With r2SCAN meta-GGA, we obtain for MnCo3 (space group Fm-3m, #225) a volume of 11.5 Å³ per atom.

Calculations on NaVF6 (space group R-3) (no spin) with r2SCAN+U yield a formation energy of -2.93 eV per atom.

Calculations on ErPdGe (space group Imm2, #44) with GGA-PBE yield a density of 9.91 g/cm³, an energy above competing phases of 19 meV/atom and a states at Fermi level of 0.59 per eV per atom.

With r2SCAN+U, we obtain for Cr2VMoO8 (space group Imm2, #44) a calculated least direct gap of 0.45 eV.

With r2SCAN meta-GGA, we obtain for ordered Cs1.5Rb0.5Te3 (space group Pm, #6) a formation energy of -0.90 eV per atom.

With r2SCAN+rVV10, we obtain for CsPt3Bi3 (space group P-3m1, #164) a density of 9.60 g/cm³, a cohesive energy of 3.87 eV/atom and a states at Fermi level of 0.129 per eV per atom.

Calculations on Li3SrMnN3 (space group R-3, #148) with GGA-PBE yield a volume of 11.7 Å³ per atom. In the lab, Li3SrMnN3 (R-3) shows a volume of 11.82 Å³/atom (diffraction).

Calculations on LuCuTe2 (space group P3m1) with r2SCAN+rVV10 yield a formation energy of -0.96 eV per atom.

With r2SCAN meta-GGA, we obtain for Li3FeH5 (space group Imm2, #44) a volume of 7.6 Å³ per atom.

With r2SCAN+rVV10, we obtain for TlLaHf2S6 (space group P2_1/m, #11) a bulk modulus of 53 GPa.

With r2SCAN+rVV10, we obtain for AcPd3Au2 (space group P6/mmm, #191) (without spin polarization) a density of 13.17 g/cm³, a cohesive energy of 4.81 eV/atom and a states at Fermi level of 0.366 per eV per atom.

With r2SCAN meta-GGA, we obtain for AcSiO2N (space group P2_1, #4) a magnetic moment of 0.00 μB per atom.